Relaxed structures from a DFT study of Rh on As's site in As2Se3 (C2/m)

They can include metastable forms and reference structures, such as a clean host or a free molecule. Learned potentials proposed many of the starting structures, and made any amorphous part.

A periodic cell (As19RhSe30), relaxed in r2SCAN+rVV10 with forces of up to 0.26 eV/Å left:
50
Lattice="-0.8078 0 9.4708 6.8407 -9.333 0.0162 6.8407 9.333 0.0162" pbc="T T T"
Se 5.034 -5.523 0.272
Se 5.014 -1.827 0.28
Se 11.852 0.003 0.308
Se 5.015 1.837 0.277
Se 5.034 5.532 0.27
As 9.46 -3.755 1.32
As 9.518 0.004 1.305
As 9.459 3.763 1.321
As 2.656 -1.813 1.457
As 2.656 1.819 1.458
Se 7.071 0.002 2.635
Se 7.119 -3.77 2.676
Se 7.116 3.777 2.675
Se 7.269 -7.63 3.056
Se 7.268 7.637 3.058
Se 3.498 -3.759 3.173
Se 10.255 -1.846 3.184
Se 3.497 0.002 3.161
Se 10.252 1.853 3.184
Se 3.501 3.764 3.173
As 8.022 -1.863 4.033
As 8.019 1.868 4.03
As 8.14 -5.589 4.186
As 8.136 5.596 4.187
Rh 1.544 0.004 4.512
As 4.869 -1.851 5.318
As 4.864 1.859 5.318
As 4.797 -5.605 5.366
As 11.617 0.003 5.38
As 4.792 5.611 5.363
Se 2.514 -1.769 6.038
Se 2.512 1.776 6.04
Se 9.411 -3.687 6.267
Se 9.405 0.005 6.332
Se 9.415 3.695 6.27
Se 5.811 -7.478 6.709
Se 5.722 -3.684 6.703
Se 5.769 0.004 6.705
Se 5.721 3.691 6.702
Se 5.808 7.485 6.707
As 10.164 -1.848 8.155
As 10.166 1.853 8.156
As 3.282 -3.749 8.263
As 3.303 0.001 8.271
As 3.284 3.751 8.264
Se 7.849 -1.862 9.143
Se 7.851 1.868 9.141
Se 7.804 -5.58 9.232
Se 7.803 5.583 9.227
Se 0.986 0.002 9.26

A periodic cell (As19RhSe30, charge +2, atomic moments summing to 1.4 μB), relaxed in r2SCAN+rVV10 with forces of up to 0.10 eV/Å left:
50
Lattice="-0.8078 0 9.4708 6.8407 -9.333 0.0162 6.8407 9.333 0.0162" pbc="T T T"
Se 5.038 -5.527 0.279
Se 4.967 -1.82 0.267
Se 11.871 0.005 0.3
Se 4.972 1.829 0.266
Se 5.044 5.536 0.275
As 9.52 0.004 1.316
As 9.481 -3.726 1.353
As 2.647 -1.848 1.352
As 2.651 1.856 1.352
As 9.475 3.732 1.351
Se 7.088 0.001 2.631
Se 7.116 -3.769 2.665
Se 7.107 3.775 2.663
Se 7.29 -7.647 3.037
Se 7.285 7.652 3.038
Se 3.462 -3.713 3.138
Se 3.465 0 3.07
Se 3.47 3.719 3.142
Se 10.245 -1.863 3.217
Se 10.238 1.873 3.213
As 8 -1.866 4.039
As 7.992 1.871 4.035
As 8.11 5.582 4.15
As 8.117 -5.578 4.151
Rh 1.589 0.002 4.465
As 4.818 -5.597 5.397
As 4.888 -1.827 5.375
As 11.633 0.005 5.404
As 4.886 1.831 5.374
As 4.814 5.607 5.393
Se 2.51 -1.768 6.03
Se 2.51 1.773 6.032
Se 9.423 -3.709 6.287
Se 9.424 3.716 6.285
Se 9.416 0.006 6.351
Se 5.803 -7.463 6.74
Se 5.803 7.474 6.735
Se 5.741 -3.659 6.757
Se 5.781 0.001 6.804
Se 5.738 3.663 6.755
As 3.294 -3.806 8.22
As 10.18 -1.831 8.174
As 3.286 0.003 8.193
As 10.181 1.838 8.175
As 3.301 3.81 8.22
Se 7.795 -5.561 9.247
Se 7.852 -1.863 9.184
Se 0.962 0.006 9.202
Se 7.85 1.864 9.182
Se 7.793 5.565 9.238

A periodic cell (As19RhSe30, charge +4), relaxed in r2SCAN+rVV10 with forces of up to 0.11 eV/Å left:
50
Lattice="-0.8078 0 9.4708 6.8407 -9.333 0.0162 6.8407 9.333 0.0162" pbc="T T T"
Se 5.033 -5.532 0.302
Se 4.93 -1.811 0.255
Se 11.863 0.004 0.309
Se 4.934 1.816 0.256
Se 5.038 5.539 0.298
As 2.621 -1.875 1.307
As 2.625 1.879 1.31
As 9.478 -3.712 1.376
As 9.502 0.001 1.367
As 9.472 3.715 1.373
Se 7.073 -0.001 2.634
Se 7.102 -3.769 2.667
Se 7.095 3.771 2.665
Se 7.298 -7.653 3.011
Se 3.413 0 2.994
Se 7.293 7.655 3.014
Se 3.43 -3.681 3.111
Se 3.433 3.685 3.116
Se 10.208 -1.881 3.243
Se 10.204 1.887 3.238
As 8.091 -5.575 4.142
As 7.954 -1.87 4.057
As 7.95 1.873 4.054
As 8.087 5.577 4.139
Rh 1.597 0.001 4.431
As 4.859 -5.597 5.446
As 4.907 -1.82 5.429
As 4.906 1.821 5.428
As 4.856 5.603 5.446
As 11.667 0.003 5.458
Se 2.512 -1.761 6.024
Se 2.512 1.762 6.027
Se 9.445 -3.729 6.29
Se 9.445 3.733 6.285
Se 9.435 0.005 6.386
Se 5.813 -7.459 6.802
Se 5.722 -3.652 6.837
Se 5.718 3.653 6.838
Se 5.811 7.466 6.802
Se 5.75 -0.001 6.889
As 3.285 -3.844 8.219
As 10.185 -1.821 8.202
As 3.254 0.003 8.16
As 10.184 1.824 8.203
As 3.29 3.846 8.217
Se 7.843 -1.857 9.233
Se 0.921 0.006 9.194
Se 7.843 1.853 9.23
Se 7.758 -5.549 9.276
Se 7.758 5.55 9.265

A periodic cell (As19RhSe30, charge -2), relaxed in r2SCAN+rVV10 with forces of up to 0.11 eV/Å left:
50
Lattice="-0.8078 0 9.4708 6.8407 -9.333 0.0162 6.8407 9.333 0.0162" pbc="T T T"
Se 4.972 -1.828 0.231
Se 4.972 1.834 0.229
Se 5.029 -5.471 0.33
Se 11.853 0.002 0.289
Se 5.029 5.476 0.333
As 9.53 -3.663 1.299
As 9.529 0.004 1.27
As 9.528 3.67 1.299
As 2.669 -1.787 1.473
As 2.667 1.792 1.477
Se 7.098 -3.723 2.716
Se 7.072 0.002 2.658
Se 7.098 3.73 2.712
Se 7.237 -7.571 2.988
Se 7.235 7.576 2.988
Se 3.565 0.003 3.055
Se 3.481 -3.763 3.233
Se 10.29 -1.806 3.155
Se 10.287 1.812 3.158
Se 3.48 3.766 3.235
As 8.055 -1.852 4.034
As 8.05 1.858 4.031
As 8.098 -5.551 4.172
As 8.099 5.558 4.172
Rh 1.438 0.003 4.524
As 4.714 -1.863 5.275
As 4.708 1.871 5.274
As 4.858 -5.656 5.403
As 12.854 0.003 5.351
As 4.855 5.66 5.401
Se 2.376 -1.784 6.066
Se 2.374 1.788 6.07
Se 9.435 -3.626 6.207
Se 9.439 3.633 6.211
Se 9.503 0.003 6.367
Se 5.714 -3.657 6.645
Se 5.712 3.664 6.642
Se 5.651 0.003 6.682
Se 5.938 -7.392 6.91
Se 5.939 7.397 6.907
As 10.134 -1.71 7.997
As 10.135 1.716 8
As 3.251 0.002 8.19
As 3.243 -3.776 8.298
As 3.242 3.777 8.302
Se 7.841 -1.873 9.135
Se 7.84 1.877 9.133
Se 7.796 -5.518 9.225
Se 7.796 5.521 9.222
Se 0.929 0.001 9.298

A periodic cell (As19RhSe30, charge -4), relaxed in r2SCAN+rVV10 with forces of up to 0.11 eV/Å left:
50
Lattice="-0.8078 0 9.4708 6.8407 -9.333 0.0162 6.8407 9.333 0.0162" pbc="T T T"
Se 11.914 -0.063 0.304
Se 4.957 1.899 0.34
Se 5.121 -5.508 0.371
Se 5.045 -1.809 0.372
Se 4.991 5.515 0.424
As 9.65 3.693 1.234
As 9.593 0.038 1.286
As 2.556 1.911 1.276
As 9.359 -3.648 1.45
As 2.71 -1.683 1.583
Se 6.881 -7.591 2.317
Se 6.98 -3.455 2.643
Se 7.104 0.159 2.693
Se 7.146 3.791 2.802
Se 3.418 0.108 3.089
Se 7.238 7.568 3.05
Se 10.236 -1.869 3.214
Se 10.379 1.82 3.205
Se 3.136 3.651 3.258
Se 3.558 -3.698 3.399
As 7.933 -1.807 4.02
As 8.134 1.92 4.067
As 7.832 -6.4 4.182
Rh 1.091 0.483 4.204
As 8.107 5.606 4.239
As 12.65 0.148 5.199
As 4.67 -1.863 5.317
As 4.86 -5.535 5.352
As 4.698 1.85 5.403
As 4.859 5.666 5.41
Se 9.444 -3.669 6.25
Se 2.395 1.687 6.285
Se 9.521 3.674 6.301
Se 2.516 -1.882 6.372
Se 9.464 -0.007 6.419
Se 5.857 -3.662 6.589
Se 5.734 0.077 6.715
Se 5.729 3.662 6.705
Se 5.941 7.41 6.786
Se 5.878 -7.461 6.915
As 10.139 -1.778 8.028
As 10.264 1.69 7.971
As 3.33 -0.04 8.227
As 3.381 -3.689 8.289
As 3.31 3.844 8.344
Se 7.868 -1.826 9.144
Se 7.931 5.491 9.139
Se 7.784 -5.518 9.175
Se 0.998 -0.092 9.202
Se 7.895 1.912 9.238

A periodic cell (As19RhSe30, charge -3, atomic moments summing to 0.6 μB), relaxed in r2SCAN+rVV10 with forces of up to 0.12 eV/Å left:
50
Lattice="-0.8078 0 9.4708 6.8407 -9.333 0.0162 6.8407 9.333 0.0162" pbc="T T T"
Se 4.943 -1.83 0.245
Se 4.942 1.836 0.244
Se 5.017 -5.458 0.333
Se 11.859 0.002 0.28
Se 5.017 5.465 0.337
As 9.515 -3.676 1.302
As 9.529 0.003 1.278
As 9.514 3.684 1.299
As 2.62 -1.786 1.483
As 2.618 1.79 1.483
Se 7.094 -3.707 2.728
Se 7.1 0.001 2.661
Se 7.094 3.715 2.725
Se 7.217 -7.595 2.987
Se 3.565 0.003 3.016
Se 7.212 7.601 2.986
Se 3.451 -3.752 3.21
Se 10.308 -1.811 3.151
Se 10.305 1.819 3.153
Se 3.449 3.754 3.211
As 8.081 -1.856 4.04
As 8.076 1.863 4.036
As 8.083 -5.563 4.166
As 8.086 5.573 4.165
Rh 1.45 0.001 4.517
As 4.761 -1.829 5.327
As 4.756 1.84 5.328
As 12.891 0.004 5.438
As 4.921 -5.638 5.467
As 4.918 5.647 5.464
Se 2.395 -1.776 6.058
Se 2.392 1.782 6.059
Se 9.458 -3.639 6.19
Se 9.461 3.647 6.194
Se 9.538 0.003 6.356
Se 5.712 -3.61 6.684
Se 5.68 0.004 6.714
Se 5.713 3.616 6.682
Se 5.953 -7.354 6.931
Se 5.952 7.356 6.928
As 10.143 -1.713 7.996
As 10.145 1.721 7.997
As 3.226 0.003 8.22
As 3.229 -3.766 8.292
As 3.229 3.77 8.296
Se 7.841 -1.859 9.132
Se 7.841 1.865 9.131
Se 7.774 -5.497 9.214
Se 7.772 5.503 9.211
Se 0.9 0.002 9.271

A periodic cell (As19RhSe30, charge -1, atomic moments summing to 0.7 μB), relaxed in r2SCAN+rVV10 with forces of up to 0.14 eV/Å left:
50
Lattice="-0.8078 0 9.4708 6.8407 -9.333 0.0162 6.8407 9.333 0.0162" pbc="T T T"
Se 4.959 -1.818 0.219
Se 4.947 1.812 0.226
Se 5.031 -5.481 0.323
Se 11.844 -0.002 0.284
Se 5.03 5.484 0.328
As 9.536 -3.654 1.32
As 9.527 0.008 1.277
As 9.538 3.664 1.31
As 2.65 1.796 1.442
As 2.651 -1.8 1.461
Se 7.096 -3.72 2.716
Se 7.064 -0.003 2.675
Se 7.089 3.726 2.7
Se 7.246 -7.586 2.999
Se 3.569 0.025 3.048
Se 7.225 7.586 2.984
Se 3.464 -3.743 3.222
Se 10.29 -1.825 3.16
Se 10.278 1.817 3.166
Se 3.479 3.746 3.207
As 8.054 -1.857 4.047
As 8.039 1.861 4.038
As 8.106 -5.55 4.152
As 8.078 5.552 4.151
Rh 1.474 -0.002 4.527
As 4.737 -1.839 5.296
As 12.858 0.007 5.345
As 4.732 1.864 5.295
As 4.863 -5.652 5.39
As 4.87 5.662 5.403
Se 2.391 -1.762 6.062
Se 2.384 1.774 6.062
Se 9.446 -3.654 6.209
Se 9.451 3.652 6.213
Se 9.51 -0.002 6.361
Se 5.719 -3.645 6.649
Se 5.647 0.003 6.734
Se 5.706 3.66 6.673
Se 5.936 -7.389 6.894
Se 5.934 7.407 6.901
As 10.132 -1.709 8.001
As 10.139 1.717 7.991
As 3.23 -0.006 8.177
As 3.248 -3.787 8.297
As 3.245 3.794 8.292
Se 7.844 -1.868 9.147
Se 7.85 1.871 9.147
Se 7.787 -5.526 9.243
Se 7.797 5.526 9.236
Se 0.918 0 9.271

A periodic cell (As19RhSe30, charge +1, atomic moments summing to 0.7 μB), relaxed in r2SCAN+rVV10 with forces of up to 0.11 eV/Å left:
50
Lattice="-0.8078 0 9.4708 6.8407 -9.333 0.0162 6.8407 9.333 0.0162" pbc="T T T"
Se 5.035 -5.525 0.269
Se 5.011 -1.833 0.267
Se 11.868 0.008 0.311
Se 4.987 1.816 0.289
Se 5.04 5.525 0.288
As 9.471 -3.73 1.348
As 9.525 0.013 1.311
As 9.467 3.755 1.336
As 2.65 -1.835 1.42
As 2.661 1.827 1.408
Se 7.087 0.001 2.636
Se 7.119 -3.766 2.686
Se 7.112 3.778 2.666
Se 7.31 -7.636 3.064
Se 3.49 0.029 3.129
Se 7.271 7.648 3.053
Se 3.48 -3.731 3.173
Se 10.255 -1.86 3.202
Se 10.244 1.848 3.204
Se 3.489 3.744 3.158
As 8.014 -1.86 4.042
As 8.005 1.876 4.035
As 8.147 -5.571 4.186
As 8.111 5.591 4.17
Rh 1.574 0.015 4.509
As 4.884 1.85 5.348
As 4.809 -5.595 5.372
As 4.871 -1.828 5.359
As 11.636 -0.003 5.398
As 4.809 5.603 5.402
Se 2.501 -1.77 6.038
Se 2.517 1.791 6.03
Se 9.417 -3.701 6.297
Se 9.42 -0.013 6.346
Se 9.427 3.697 6.269
Se 5.809 -7.473 6.719
Se 5.757 -3.664 6.714
Se 5.81 7.476 6.738
Se 5.786 -0.001 6.767
Se 5.731 3.67 6.754
As 3.287 -3.769 8.248
As 10.172 -1.828 8.179
As 3.299 -0.014 8.236
As 10.174 1.851 8.163
As 3.297 3.784 8.246
Se 7.848 -1.864 9.159
Se 0.978 0.017 9.231
Se 7.857 1.873 9.165
Se 7.802 5.559 9.226
Se 7.795 -5.585 9.266

A periodic cell (As19RhSe30, charge +3, atomic moments summing to 0.7 μB), relaxed in r2SCAN+rVV10 with forces of up to 0.28 eV/Å left:
50
Lattice="-0.8078 0 9.4708 6.8407 -9.333 0.0162 6.8407 9.333 0.0162" pbc="T T T"
Se 5.044 -5.543 0.279
Se 4.956 -1.814 0.261
Se 11.859 0.006 0.281
Se 4.96 1.817 0.26
Se 5.046 5.55 0.277
As 2.644 -1.856 1.347
As 9.518 0.005 1.336
As 2.649 1.859 1.346
As 9.48 3.728 1.348
As 9.486 -3.722 1.353
Se 7.078 -0.001 2.629
Se 7.113 -3.764 2.659
Se 7.103 3.772 2.654
Se 7.29 -7.653 3.019
Se 7.277 7.659 3.02
Se 3.459 -3.686 3.114
Se 3.484 0.005 3.053
Se 3.467 3.693 3.115
Se 10.235 -1.883 3.219
Se 10.223 1.891 3.219
As 7.989 -1.864 4.043
As 7.976 1.87 4.037
As 8.107 -5.579 4.124
As 8.095 5.586 4.12
Rh 1.609 0.003 4.434
As 4.839 -5.605 5.41
As 4.914 -1.822 5.408
As 11.631 0.004 5.402
As 4.912 1.827 5.408
As 4.837 5.615 5.412
Se 2.527 -1.745 6.03
Se 2.529 1.75 6.033
Se 9.435 -3.735 6.278
Se 9.414 0.004 6.346
Se 9.435 3.741 6.273
Se 5.815 -7.468 6.744
Se 5.814 7.479 6.744
Se 5.732 -3.666 6.788
Se 5.725 3.669 6.794
Se 5.764 0 6.854
As 3.303 -3.813 8.223
As 10.18 -1.827 8.165
As 3.261 0 8.169
As 10.181 1.839 8.164
As 3.309 3.818 8.221
Se 7.852 -1.851 9.199
Se 0.951 0.009 9.178
Se 7.851 1.853 9.197
Se 7.78 -5.59 9.275
Se 7.783 5.592 9.259

A periodic cell (As19RhSe30), relaxed in r2SCAN+rVV10 with forces of up to 0.32 eV/Å left:
50
Lattice="-0.8078 0 9.4708 6.8407 -9.333 0.0162 6.8407 9.333 0.0162" pbc="T T T"
Se 4.981 -1.731 0.177
Se 4.982 1.731 0.177
Se 5.034 -5.578 0.348
Se 5.036 5.578 0.345
Se 11.863 0.001 0.351
As 9.556 -3.741 1.304
As 2.732 -1.842 1.31
As 9.566 0.003 1.338
As 2.734 1.843 1.311
As 9.554 3.744 1.306
Se 7.064 -7.462 2.733
Se 7.037 -3.761 2.713
Se 7.049 -0.001 2.722
Se 7.033 3.759 2.711
Se 7.062 7.463 2.732
Se 3.442 -0.002 3.241
Se 10.243 1.875 3.248
Se 3.459 -3.748 3.289
Se 10.245 -1.877 3.251
Se 3.462 3.744 3.293
As 8.041 -5.626 4.107
As 7.992 -1.89 4.069
As 1.184 -0.001 4.06
As 7.989 1.888 4.068
As 8.039 5.623 4.102
As 4.838 -1.927 5.302
As 4.838 1.925 5.3
As 4.804 -5.612 5.406
As 4.799 5.61 5.4
As 11.65 -0.001 5.45
Se 9.423 -3.726 6.341
Se 9.425 3.726 6.341
Se 2.664 -1.783 6.375
Se 9.431 0 6.38
Se 2.663 1.78 6.375
Se 5.817 -3.728 6.732
Se 5.816 3.726 6.728
Se 5.791 -7.471 6.785
Se 5.552 -0.002 6.805
Se 5.789 7.47 6.781
Rh 3.371 -0.001 7.987
As 3.387 -3.736 8.177
As 10.202 -1.874 8.189
As 10.201 1.873 8.189
As 3.388 3.734 8.175
Se 7.894 -5.629 9.176
Se 7.88 -1.879 9.21
Se 1.192 0 9.184
Se 7.878 1.873 9.209
Se 7.892 5.625 9.174

A periodic cell (As19RhSe30, charge +2), relaxed in r2SCAN+rVV10 with forces of up to 0.28 eV/Å left:
50
Lattice="-0.8078 0 9.4708 6.8407 -9.333 0.0162 6.8407 9.333 0.0162" pbc="T T T"
Se 4.97 -1.731 0.175
Se 4.972 1.742 0.164
Se 5.008 -5.554 0.334
Se 11.869 -0.004 0.349
Se 5.014 5.558 0.31
As 9.533 -3.726 1.309
As 2.719 -1.848 1.315
As 9.54 -0.002 1.326
As 2.723 1.856 1.322
As 9.52 3.728 1.301
Se 7.002 3.742 2.643
Se 7.066 7.451 2.644
Se 7.069 -7.455 2.653
Se 7.014 -3.748 2.657
Se 7.008 -0.001 2.652
Se 10.192 -1.874 3.229
Se 3.389 -0.014 3.176
Se 10.188 1.892 3.209
Se 3.393 -3.743 3.259
Se 3.411 3.734 3.278
As 7.92 -1.876 4.027
As 1.116 -0.005 4.009
As 7.917 1.878 4.016
As 7.99 -5.612 4.072
As 7.977 5.606 4.059
As 4.866 1.93 5.349
As 4.86 -1.932 5.356
As 4.842 5.617 5.433
As 4.848 -5.616 5.451
As 11.721 0.007 5.482
Se 9.457 -3.718 6.334
Se 2.66 -1.779 6.375
Se 9.477 0.017 6.367
Se 2.664 1.766 6.358
Se 9.461 3.73 6.35
Se 5.821 -7.465 6.831
Se 5.797 -3.728 6.802
Se 5.563 -0.007 6.833
Se 5.802 3.73 6.785
Se 5.814 7.473 6.819
Rh 3.359 0.002 8.002
As 3.341 -3.737 8.179
As 10.204 -1.867 8.185
As 10.207 1.865 8.197
As 3.345 3.737 8.169
Se 7.869 -5.624 9.187
Se 7.867 -1.895 9.204
Se 1.183 0.008 9.181
Se 7.866 1.874 9.195
Se 7.858 5.626 9.169

A periodic cell (As19RhSe30, charge +4), relaxed in r2SCAN+rVV10:
50
Lattice="-0.8078 0 9.4708 6.8407 -9.333 0.0162 6.8407 9.333 0.0162" pbc="T T T"
Se 5.06 -1.192 0.242
Se 5.061 1.169 0.245
Se 5.024 -5.513 0.337
Se 5.02 5.512 0.341
Se 11.962 -0.005 0.452
As 2.611 -1.812 1.338
As 2.59 1.818 1.33
As 9.533 3.672 1.346
As 9.533 -3.677 1.355
As 9.604 -0.002 1.414
Se 7.197 -7.417 2.615
Se 7.033 -3.655 2.649
Se 7.038 3.655 2.646
Se 7.201 7.412 2.628
Se 7.092 0.002 2.735
Se 3.331 0.006 3.104
Se 3.408 -3.772 3.257
Se 10.245 -1.908 3.272
Se 10.247 1.906 3.261
Se 3.396 3.77 3.256
As 7.981 -5.557 4.04
As 7.992 5.548 4.043
As 7.971 -1.874 4.09
As 7.974 1.875 4.089
As 1.239 -0.018 4.234
As 4.752 -1.973 5.208
As 4.763 1.975 5.231
As 4.947 -5.61 5.459
As 11.832 0 5.524
As 4.942 5.606 5.459
Se 2.502 -1.759 6.191
Se 2.509 1.762 6.201
Se 9.496 -3.759 6.432
Se 9.585 -0.001 6.43
Se 9.5 3.75 6.432
Se 5.817 -3.673 6.696
Se 5.384 -0.001 6.678
Se 5.82 3.681 6.712
Se 5.925 7.441 6.848
Se 5.927 -7.447 6.852
Rh 3.188 -0.002 7.821
As 3.232 -3.931 8.141
As 3.227 3.922 8.139
As 10.297 -1.794 8.283
As 10.303 1.782 8.279
Se 7.806 -5.517 9.179
Se 7.955 -1.822 9.22
Se 1.05 -0.006 9.166
Se 7.96 1.815 9.218
Se 7.816 5.525 9.182

A periodic cell (As19RhSe30, charge -2), relaxed in r2SCAN+rVV10 with forces of up to 0.12 eV/Å left:
50
Lattice="-0.8078 0 9.4708 6.8407 -9.333 0.0162 6.8407 9.333 0.0162" pbc="T T T"
Se 5.017 -1.767 0.096
Se 5.017 1.755 0.141
Se 11.871 -0.001 0.292
Se 5.04 5.545 0.303
Se 5.01 -5.697 0.376
As 2.742 1.838 1.219
As 2.786 -1.85 1.311
As 9.551 3.74 1.274
As 9.666 -3.598 1.494
As 9.594 -0.111 1.517
Se 7.161 -7.49 2.831
Se 7.052 -3.786 2.84
Se 7.07 -0.044 2.777
Se 7.05 3.746 2.802
Se 7.218 7.492 2.751
Se 10.493 -1.887 3.059
Se 3.558 -3.768 3.202
Se 3.607 -0.036 3.182
Se 10.273 1.815 3.318
Se 3.558 3.718 3.354
As 1.395 -0.031 4.104
As 8.022 1.904 4.137
As 8.199 5.649 4.135
As 8.123 -5.646 4.209
As 7.608 -1.88 4.342
As 5.199 -1.93 5.188
As 4.849 1.969 5.241
As 4.745 -5.626 5.359
As 11.479 -0.011 5.431
As 4.68 5.622 5.372
Se 2.682 1.726 6.304
Se 9.348 3.734 6.261
Se 9.314 -3.745 6.355
Se 9.277 -0.043 6.421
Se 2.434 -1.805 6.547
Se 5.731 -7.504 6.7
Se 5.809 -3.773 6.724
Se 5.797 3.781 6.66
Se 5.571 -0.035 6.766
Se 5.682 7.485 6.754
As 3.265 -3.602 8.004
Rh 3.399 -0.008 7.967
As 10.146 -1.84 8.193
As 3.319 3.745 8.197
As 10.149 1.876 8.303
Se 7.873 -5.741 9.142
Se 1.211 -0.004 9.165
Se 7.847 1.896 9.228
Se 7.861 5.594 9.234
Se 7.857 -1.916 9.315

A periodic cell (As19RhSe30, charge +3, atomic moments summing to 0.7 μB), relaxed in r2SCAN+rVV10 with forces of up to 0.24 eV/Å left:
50
Lattice="-0.8078 0 9.4708 6.8407 -9.333 0.0162 6.8407 9.333 0.0162" pbc="T T T"
Se 5.028 -1.205 0.237
Se 5.031 1.186 0.238
Se 5.04 -5.507 0.346
Se 5.038 5.508 0.35
Se 11.978 -0.002 0.452
As 2.598 -1.783 1.324
As 2.588 1.785 1.323
As 9.548 -3.691 1.357
As 9.628 0.001 1.426
As 9.547 3.689 1.35
Se 7.135 -7.428 2.636
Se 7.042 -3.675 2.649
Se 7.046 3.674 2.647
Se 7.134 7.422 2.647
Se 7.09 0.001 2.74
Se 3.324 0 3.132
Se 3.417 -3.757 3.258
Se 10.252 -1.895 3.314
Se 10.254 1.892 3.31
Se 3.41 3.755 3.259
As 7.99 -5.588 4.048
As 7.97 -1.882 4.084
As 7.972 1.881 4.083
As 7.996 5.579 4.05
As 1.192 -0.013 4.196
As 4.753 -1.965 5.198
As 4.759 1.964 5.212
As 4.939 -5.613 5.44
As 4.935 5.609 5.441
As 11.807 -0.001 5.492
Se 2.523 -1.795 6.203
Se 2.528 1.796 6.212
Se 9.581 -0.001 6.448
Se 9.509 3.76 6.449
Se 9.507 -3.767 6.454
Se 5.817 -3.671 6.67
Se 5.38 -0.002 6.691
Se 5.818 3.674 6.679
Se 5.931 -7.453 6.81
Se 5.93 7.448 6.808
Rh 3.163 -0.002 7.8
As 3.259 -3.91 8.151
As 3.256 3.902 8.151
As 10.306 -1.799 8.289
As 10.308 1.793 8.286
Se 7.831 -5.517 9.175
Se 7.967 -1.812 9.229
Se 1.018 -0.001 9.153
Se 7.969 1.807 9.226
Se 7.836 5.515 9.175

A periodic cell (As39RhSe60), relaxed in r2SCAN+rVV10:
100
Lattice="-13.6814 0 -0.0324 -6.0329 9.333 -9.487 -6.0329 -9.333 -9.487" pbc="T T T"
Se -13.887 0 -18.661
As -16.213 0.003 -17.701
Se -11.835 -1.864 -16.236
Se -18.689 0.002 -16.245
Se -11.837 1.868 -16.238
Se -15.435 -1.867 -15.826
Se -22.268 0.002 -15.84
Se -15.435 1.869 -15.825
As -10.859 -3.741 -14.875
As -17.672 -1.881 -14.899
As -10.819 0.001 -14.857
As -17.672 1.881 -14.901
As -10.863 3.744 -14.879
As -20.903 -1.916 -13.728
As -20.9 1.916 -13.725
As -14.102 -3.74 -13.635
As -14.107 0 -13.61
As -14.103 3.74 -13.634
Se -9.488 -5.599 -12.691
Se -16.327 -3.732 -12.682
Se -16.346 -0.002 -12.666
Se -16.328 3.729 -12.682
Se -9.488 5.595 -12.689
Se -9.392 -1.768 -12.603
Se -9.387 1.768 -12.605
Se -13.085 -5.597 -12.258
Se -19.912 -3.735 -12.307
Se -19.91 3.736 -12.306
Se -13.085 5.595 -12.258
Se -13.099 -1.858 -12.242
Se -20.141 0 -12.207
Se -13.099 1.857 -12.24
Rh -8.666 0 -10.976
As -8.712 -7.452 -10.813
As -15.544 -5.603 -10.826
As -8.682 -3.726 -10.803
As -15.535 -1.867 -10.827
As -15.533 1.863 -10.827
As -8.682 3.722 -10.805
As -15.543 5.599 -10.826
As -8.711 7.445 -10.81
Se -11.028 -3.717 -9.853
Se -10.916 0.002 -9.873
Se -11.027 3.718 -9.854
Se -11.038 -7.451 -9.831
Se -17.877 -5.593 -9.847
Se -17.887 -1.872 -9.828
Se -17.885 1.875 -9.828
Se -17.877 5.595 -9.847
Se -11.037 7.452 -9.83
Se -7.902 -1.748 -9.33
Se -7.897 1.744 -9.329
Se -14.677 -7.467 -9.187
Se -7.823 -5.573 -9.164
Se -14.676 -3.732 -9.192
Se -14.669 0 -9.188
Se -14.673 3.731 -9.193
Se -7.824 5.57 -9.161
Se -14.676 7.466 -9.188
As -17.013 -7.469 -8.215
As -10.159 -5.573 -8.193
As -17.012 -3.713 -8.232
As -10.175 -1.83 -8.241
As -16.997 0.002 -8.191
As -10.173 1.833 -8.241
As -17.011 3.716 -8.234
As -10.159 5.579 -8.191
As -17.012 7.472 -8.213
Se -12.629 -5.582 -6.785
Se -5.799 -3.722 -6.75
Se -12.643 -1.859 -6.771
Se -12.64 1.862 -6.769
Se -12.628 5.583 -6.782
Se -5.786 0 -6.737
Se -5.797 3.726 -6.749
Se -16.252 -5.618 -6.29
Se -9.367 -3.741 -6.322
Se -16.228 -1.865 -6.345
Se -9.386 0.002 -6.346
Se -16.228 1.866 -6.345
Se -9.364 3.745 -6.321
Se -16.248 5.619 -6.289
As -11.613 -3.719 -5.41
As -4.78 -1.868 -5.365
As -11.629 0 -5.413
As -4.779 1.868 -5.362
As -11.61 3.718 -5.407
As -14.897 -3.723 -4.17
As -14.898 3.722 -4.171
As -8.058 -1.867 -4.139
As -14.885 0 -4.146
As -8.059 1.867 -4.139
Se -10.291 -1.868 -3.196
Se -3.445 -0.003 -3.172
Se -10.292 1.864 -3.196
Se -13.889 -1.871 -2.784
Se -7.054 -0.001 -2.757
Se -13.891 1.868 -2.784
As -9.501 -0.004 -1.337
Se -11.845 -0.001 -0.346
